compound & symmetry & case & method & remark & net moment [μB/atom] & measured \\
\hline
Hf2Ti3Ni3Ga & P63/mcm & - & GGA-PBE & - & 0.0 & - \\
CoGeH$_3$ & #63 & keeping the CoSnH$_3$ lattice & DFT-LDA & doubtful & 0.0 & - \\
Ni$_3$Pt$_3$Fe$_2$ & #99 & ε_[001] = +2%, uniaxial & GGA-PBE & - & 1.1 & - \\
D019 SnFe$_3$ & #194 & - & GGA-PBEsol & - & 1.7 & net moment 1.7 μB/atom (at 2 K, by SQUID magnetometry, on a single crystal) \\
MnPS$_3$ & #12 & - & r²SCAN & - & 0.0 & - \\
WVS4 & P-6m2, No. 187 & - & SCAN & - & 0.2 & - \\
MnIr & #123 & ε_[110] = -1.5%, uniaxial & LAK & doubtful & 1.5 & - \\
silver cobalt manganese oxide (Ag$_{2}$CoMnO$_{4}$) & I$\bar{4}$m2, no. 119 & - & PW91 & - & 0.8 & - \\
CuFeCr4S8 & F-43m & - & GGA-PBEsol & not the ground state & 1.1 & Fe0.5Cu0.5Cr2S4 (alloy, F-43m): saturation moment per atom 0.4571 μB (4 K, SQUID magnetometry) \\
B27 FeB & - & - & GGA-PBEsol & - & 0.6 & saturation moment per atom 0.549 μB (powder, magnetometry) \\
CdCl2-type CoCl$_2$ & - & ε_[11$\bar{2}$0] = -0.8%, uniaxial & vdW-DF-C09 & - & 1.0 & - \\
TaCrSe$_4$ & - & nanosheet & WC & - & 0.4 & - \\
Heusler FeRu$_2$Si & - & - & WC & - & 0.9 & - \\
CoO & #160 & - & GGA-PBEsol & doubtful: the cell's symmetry or starting geometry may have kept it from a lower structure & 0.0 & - \\
Mn$_3$BN$_3$ & #123 & - & r²SCAN & - & 1.8 & - \\
VTiO$_4$ & #65 & ε_[001] = -1%, uniaxial & GGA-PBEsol & - & 0.2 & - \\